Computed values

According to HSE06 hybrid DFT, As₄BGa₃ (R3m, no. 160) has a calculated minimum direct band gap of 0.675 eV.

According to vdW-DF, LiGaCl4 (I-4) (remark: doubtful: it relaxed to a cell whose proportions differ from the given one's by over 8%) has a calculated minimum direct band gap of 4.178 eV.

At the r2SCAN+SOC level, AgIn2GaF6 (P-3m1) shows a calculated minimum direct band gap of 3.208 eV.

At the r2SCAN meta-GGA level, PSSe₂Tl (Immm, no. 71) shows a calculated minimum direct band gap of 1.402 eV.

According to WC, MgCu2Se2 (R-3m) (remark: doubtful: the gap is so narrow that the bands may be crossed or inverted) has a calculated minimum direct band gap of 0.094 eV.

At the HSE06 hybrid DFT level, Al3N2As (I-4m2) (remark: doubtful) shows a calculated minimum direct band gap of 0.834 eV.

At the HSE06 hybrid DFT level, GaAlBP3 (P3m1) shows a calculated minimum direct band gap of 1.937 eV.

According to HSE06 hybrid DFT, Be₂PSb₃Si₂ (C2, no. 5) has a calculated minimum direct band gap of 1.269 eV.

At the evGW0@r2SCAN level, wurtzite TeZn (P6₃mc, no. 186) ((0001) biaxial strain, ε_∥ = +2.4%, ε_⊥ = 0) shows a calculated minimum direct band gap of 2.328 eV. In the lab, TeZn (P63mc) shows a band gap of 2.3 eV (nanostructure, micro-photoluminescence of single nanowires at room temperature).

According to DFT (PBEsol), ilmenite-type GeMgO₃ has a calculated minimum direct band gap of 4.072 eV. Measurements on GeMgO3 (Pbca) find an optical gap of 5.68 eV (polycrystal, 295 K, diffuse reflectance).

According to optB88-vdW, BrIK₂ (R3̄m, no. 166) has a calculated minimum direct band gap of 3.908 eV.

At the AM05 level, Al₂AsGa₃Sb₄ (Imm2, no. 44) (-1.5% axial strain in the [010] direction) shows a calculated minimum direct band gap of 0.250 eV.

At the TM level, SnB2TiS6 (R-3) (+1% biaxial strain in the (0001) plane) shows a calculated minimum direct band gap of 0.379 eV.

According to HSE06 hybrid DFT, SSeZn₂ (P3m1, no. 156) (+2.25% axial strain in the [0001] direction) has a calculated minimum direct band gap of 2.522 eV.

At the DFT-LDA level, O (Cmcm) (at 3 GPa) shows a calculated minimum direct band gap of 0.936 eV.

At the N12 level, GeO₄Zr (Cmmm, no. 65) shows a calculated minimum direct band gap of 1.605 eV.

At the r2SCAN+D3(BJ) level, HfSe₆Sn₂ (R3̄, no. 148) shows a calculated minimum direct band gap of 0.777 eV.

At the HSE06 hybrid DFT level, AlAs₄GaIn₄P₂ (Cm, no. 8) (under biaxial strain of +1.5% in the (001) plane) shows a calculated minimum direct band gap of 0.728 eV, an E_strain of 5.084 meV/atom and an average in-plane stress (tensile positive) of 2.070 GPa.

According to HSE12, AgCuZnSiSe4 (I-4) (-0.5% biaxial strain in the (100) plane) has a calculated minimum direct band gap of 1.810 eV, an E_strain of 0.252 meV/atom and an average in-plane stress (tensile positive) of -0.355 GPa.

According to HSE06 hybrid DFT, MgAl2O4 spinel (Fd-3m) (+1.6% uniaxial strain along [110]) has a calculated minimum direct band gap of 7.076 eV.

According to PBEsol+D3(BJ), O₄SnSr₂ (P2₁/m, no. 11) (using the Sr₂GeO₄ cell parameters) has a calculated minimum direct band gap of 2.772 eV. When unstrained O4SnSr2 (Cmce) is measured, the optical gap is 4.6 eV (roughly, at an unstated temperature, by optical absorption).

At the mTASK level, Mg5CdO6 (P2/m) shows a calculated minimum direct band gap of 4.925 eV.

At the evGW@r2SCAN level, MgS2 (Pa-3) shows a calculated minimum direct band gap of 4.834 eV.

At the DFT-LDA level, BaBr₆Ca₂ (P3̄1m, no. 162) shows a calculated minimum direct band gap of 4.515 eV.

According to r2SCAN+D3(BJ)-ATM, LuO₄Ta (Cmcm, no. 63) has a calculated minimum direct band gap of 5.054 eV.

At the GLLB-SC level, S₂SeY₂ (Immm, no. 71) (shear strain of +6.75% between the [010] and [100] directions) shows a calculated minimum direct band gap of 3.833 eV.

At the TASK level, half-Heusler PtSbY shows a calculated minimum direct band gap of 0.451 eV. As measured, it has a band gap of 0.16 eV (high-temperature resistivity).

According to LDA+SOC, LiS₂Y (P4/mmm, no. 123) has a calculated minimum direct band gap of 0.308 eV.

According to r2SCAN+rVV10, Cs2TeO4 (I4/mmm) has a calculated minimum direct band gap of 2.372 eV.

At the r2SCAN meta-GGA level, As₂In₅P₂Sb (Cm, no. 8) (-0.8% axial strain in the [100] direction) shows a calculated minimum direct band gap of 0.203 eV.

At the HSE06 hybrid DFT level, scheelite-type AsLuO₄ shows a calculated minimum direct band gap of 5.860 eV.

At the HSE06 hybrid DFT level, AsBe₂CaP (I4mm, no. 107) (using the SrBe₂PAs cell parameters) shows a calculated minimum direct band gap of 1.501 eV.